| formula | symmetry | system | expt. | theory | result |
|---|---|---|---|---|---|
| Pt₃Fe | P4/mmm | +3.6% biaxial strain parallel to (001) | - | MACE-MPA-0 (machine-learned potential) | E_strain 31.32 meV/atom; mean biaxial stress (tension positive) 8.383 GPa |
| ordered Ge₀.₁₂₅Si₀.₈₇₅ | C2/m | -1.5% biaxial strain parallel to (010) | - | HSE06@PBE | calculated E_g 0.88 eV |
| rhombohedral BiFeO₃ | - | +1% biaxial strain parallel to (0001) | unstrained BiFeO3 (R3c): volume 12.36 Å³/atom (296 K, diffraction) | DFT-PBE | volume per atom 12.9 Å³/atom |
| RhCoAl₂ | P4/mmm | - | - | r2SCAN+rVV10 | total magnetic moment per atom 0.09 μB/atom |
| ordered Mg₀.₂₅Cd₀.₂₅Zn₀.₅O | P3m1 | +0.75% biaxial strain parallel to (0001) | - | PBE+D3(BJ) | m_e* 0.17 m_e |
| InAl₅N₅P | P3m1 | in the unit cell of GaAl₅N₅P | - | DFT (LDA) | ⟨d_NN⟩ 1.943 Å; average distance from the In site to its 4 nearest neighbors 2.412 Å |
| Sr₂CaF₆ | Immm | +2.4% biaxial strain parallel to (001) | - | PBE+D3 | E_strain 7.198 meV/atom; mean biaxial stress (tension positive) 3.004 GPa |
| SnSi2Ge3 | Imm2 | -2.4% biaxial strain in the (001) plane | - | GFN1-xTB (tight binding) | volume per atom 23.9 Å³/atom |